Simulation summary

At the rev-vdW-DF2 level, the Ti-Nb-W-Ru compound TiNbWRu in Pmmm shows a volume of 15.8 Å³/atom.
According to r2SCAN, ordered Ni5Sn0.5Ge0.5 in C2/m has a volume of 11.4 Å³/atom.
Measurements on LiO2 (Fm-3m) find a volume of 8.59 Å³/atom (diffraction). At the PBEsol level, LiO2 in Immm shows a volume of 9.0 Å³/atom.
At the rev-vdW-DF2 level, the La-Y compound LaY4 in I4/m shows a volume of 32.9 Å³/atom.
At the GFN1-xTB (tight binding) level, InGa2P2As in I-4m2 (at a pressure of 1.5 GPa) shows a volume of 23.2 Å³/atom.
According to PET-MAD-S 1.6+D3(BJ) (machine-learned potential), Sc2CF2 in R-3m (under biaxial strain of +0.75% in the (0001) plane) has a volume of 13.0 Å³/atom.
At the SOGGA level, CsHF in C2/m shows a volume of 22.5 Å³/atom.
According to MACE-MPA-0 (machine-learned potential), the Mg-In compound MgIn3 in Fmmm (remark: doubtful) has a volume of 25.2 Å³/atom.
According to r2SCAN+D3(BJ), indium selenide (InSe) in P-1 has a volume of 26.8 Å³/atom.
At the PET-OMat-S (machine-learned potential) level, ordered LiBeP0.5As0.5 in P-6m2 shows a volume of 14.9 Å³/atom.
According to HSE06, In2AlN2Sb in P3m1 has a volume of 18.5 Å³/atom.
At the HISS+SOC level, iridium tin telluride (IrSnTe) in P21/c shows a volume of 22.0 Å³/atom.
According to r2SCAN, BaPdZn2Sn in Imm2 (at 2 GPa) has a volume of 22.7 Å³/atom.
At the r2SCAN level, the Ti-Nb-Al compound TiNb2Al9 in P-3m1 shows a volume of 15.6 Å³/atom.
At the PBEsol level, Zn3GaO4 in I-42m shows a volume of 12.1 Å³/atom.
At the mBEEF level, Cd4Mg2Se5Te in P3m1 (at a pressure of 0.5 GPa) shows a volume of 29.0 Å³/atom.